First-principles data

| crystal | symmetry | case | functional | remark | result | expt. |
|---|---|---|---|---|---|---|
| triclinic copper vanadium oxide CuV₂O₆ | P1̄ | - | r²SCAN | the magnetic order is undecided | largest atomic moment 0.65 μB; magnetisation 0.11 T; lead of parallel spins over the best other order 0.0 meV per magnetic atom | ordered moment = 0.7 μB (triclinic, for Cu, 0 K, powder neutron diffraction with NMR extrapolation) |
| Ni5(SeO3)4Br2 | P-1 | - | r2SCAN+DMFT at 600 K with no U on the anions, paramagnetic, at long wavelengths | - | long-wave refractive index by DMFT 1.98 | - |
| Mn3Ga2Al | P4/mmm | - | phonons alone in PBEsol, with the spins held in order, at 300 K | relaxed again to a c axis 7% shorter than its try's | phonon-limited resistivity at 300 K 18.95 μΩ cm; phonon-limited mean free path of electrons at 300 K 9.1 nm | - |
| monoclinic Ba₅Nb₂O₁₁(111) surface | C2/c | - | r2SCAN+rVV10 | - | surface energy 1.01 J/m2 | - |
| cubic Ti-Mo-Pb compound Ti₂MoPb | Fm3̄m | - | r²SCAN | - | calculated band gap 0.00 eV | - |
| tetragonal Hg₄SSe₂Te | I4̄2m | - | r2SCAN+rVV10 | only rough, in a semimetal | ratio of the second-greatest to the greatest of the three principal plasma energies 0.85 | - |
| Li3TbP2 | P-3m1 | - | r²SCAN | - | electronic permittivity by r2SCAN 10.27 | - |
| γ-Ge3N4 | Fd-3m | - | r2SCAN+rVV10 | - | density 6.60 g/cm³; energy above competing phases 77 meV/atom; cohesive energy 4.63 eV/atom | density = 6.57 g/cm³ (γ, spinel) |
| MnZr2Se4 | C2/m | - | r²SCAN | - | density 5.89 g/cm³; energy above competing phases 11 meV/atom; cohesive energy 4.92 eV/atom; states at Fermi level 0.30 per eV per atom | - |
| Td-Te₂W | - | - | vdW-DF3-opt2 | - | formation energy -0.08 eV/atom | formation enthalpy = -38 kJ/mol (single crystal, 298.15 K, fluorine combustion calorimetry) |
| chalcopyrite CuAlSe2 | I-42d | - | r2SCAN with the gap of HSE06, with independent particles | - | film's extinction coefficient k at 193 nm 1.01; film's refractive index n at 193 nm 2.91 | - |
| Ti6ON2 | Pnnm | spin-orbit: if heavy | r²SCAN | - | logarithmic mean energy of the phonons that couple in r2SCAN, with any correction for spin-orbit coupling 33.2 meV; product of λ and the phonons' mean square energy in r2SCAN, with any correction for spin-orbit coupling 458 meV² | - |
| tetragonal BiGaGe₂ | I4̄2d | - | r2SCAN+rVV10 | - | least Grüneisen parameter of a zone-centre line above 50 cm⁻¹ -0.26; highest zone-centre line's Grüneisen parameter 1.63; highest Raman-active line's slope with pressure 7.94 cm⁻¹ per GPa; highest zone-centre line's slope with pressure 7.94 cm⁻¹ per GPa; highest vibration at Γ, without the longitudinal shift 268 cm⁻¹; bulk modulus under hydrostatic pressure 55 GPa | - |
| Mn6Fe7 | R-3m | - | r²SCAN | - | shear modulus 83 GPa; Young's modulus 202 GPa | - |
| hexagonal gallium aluminum selenide Ga₃AlSe₄(0001) surface | P6₃mc | - | r2SCAN+rVV10 | - | surface energy 0.13 J/m2 | - |
| ThRhSn | P-62m | - | linear response in r2SCAN | - | electron-phonon coupling λ in r2SCAN 0.20 | - |
| tetragonal Ti-Tc-In compound Ti₂TcIn | P4/mmm | - | r²SCAN | - | formation energy -0.47 eV/atom | - |
| trigonal Te | P3121 | - | r2SCAN+rVV10 | - | density 6.19 g/cm³; energy above competing phases -2 meV/atom; cohesive energy 2.51 eV/atom | density = 6.25 g/cm³ (hexagonal-rhombohedral), cohesive energy = 46 kcal/mol (heat of sublimation) |
| orthorhombic BrITl | Pnna | - | HSE | - | calculated least direct gap 2.06 eV | - |
| Nd4Cu2O7 | C2/m | (101) surface | r2SCAN+U+rVV10 | - | surface energy 1.10 J/m2 | - |
| monoclinic strontium gallium tantalum oxide SrGaTaO₅(110) surface | C2/c | - | r²SCAN | - | surface energy 1.17 J/m2 | - |
| β-InSe | P63/mmc | temperature: 300 | Boltzmann equation in PET-MAD, on a structure that the potential relaxed and DFT didn't | - | mean lattice thermal conductivity at 300 K by the Boltzmann equation in a learned potential 9.39 W/(m K); lattice thermal conductivity in its best direction at 300 K by the Boltzmann equation in a learned potential 13.52 W/(m K); lattice thermal conductivity in its worst direction at 300 K by the Boltzmann equation in a learned potential 1.13 W/(m K); ratio of the best direction's lattice thermal conductivity to the worst's at 300 K by the Boltzmann equation in a learned potential 11.92; mean lattice thermal conductivity with one isotope of each element at 300 K by the Boltzmann equation in a learned potential 9.56 W/(m K); mean width of the phonons, as a share of their frequency, at 300 K by the Boltzmann equation in a learned potential 1.00 % | InSe (γ, R3m): thermal conductivity = 10.42 W/(m K) (in the basal plane) |
| SrSn4O9 | P321 | - | HSE | - | volume 15.6 Å³/atom | - |
| monoclinic Sr-Zn-Bi compound Sr₃Zn₂Bi₄(101̄) surface | C2/m | - | r2SCAN+rVV10 | - | work function 3.67 eV | - |
| Lu3B5O12 | Pmna | - | HSE | - | calculated band gap 7.17 eV | - |
| triclinic AgAs₂PbS₅Tl | P1̄ | - | r2SCANh | - | magnetic moment 0.00 μB/atom | - |
| tetragonal sodium dysprosium oxide NaDyO₂ | I4₁/amd | - | HSE | 4f levels left out | calculated least direct gap 5.74 eV | - |
| Cu3TaTe4 | P-43m | - | strained cells' levels (r2SCAN, without spin-orbit coupling) | - | electrons' deformation potential 2.1 eV | - |
| cubic sodium strontium bromide Na₆SrBr₈ | Fm3̄m | - | an optimally tuned hybrid (PBE-based) | - | tuned share of exact exchange at short range 52.3 %; spread of the Wannier function that it's tuned on 1.79 Å² | - |
| rhombohedral scandium hafnium nitride ScHfN₂ | R3̄m | - | r²SCAN | - | shear modulus 186 GPa; Young's modulus 444 GPa | - |
| triclinic scandium zirconium oxide Sc₄Zr₃O₁₂ | P1̄ | - | r²SCAN | - | bulk modulus 193 GPa | - |
| Sc3IrAl3Ge2 | P-62m | - | phonons alone in r2SCAN, at 300 K | - | mean free path of electrons at 300 K in r2SCAN 8.4 nm | - |